First-principles data

formula	space group	case	method	calculated band gap [eV]	lab value
Hg2GeSe4	I-4	(100) biaxial strain, ε∥ = +1.5%, ε⊥ = 0	LAK	1.0	unstrained Hg2GeSe4 (I-4): band gap 1.17 eV (powder, UV-vis diffuse reflectance)
weberite-type TaY3O7	C2221	+2% axial strain in the [010] direction	optB88-vdW	3.5	-
AlGa2N3	P3m1	-	rSCAN	3.1	AlGa2N3 (alloy, P63mc): band gap 4.09 eV (film, photoluminescence peak)
NbBiPb2O6	Amm2	(010) biaxial strain, ε∥ = -3%, ε⊥ = 0	DFT (PBE)	1.8	-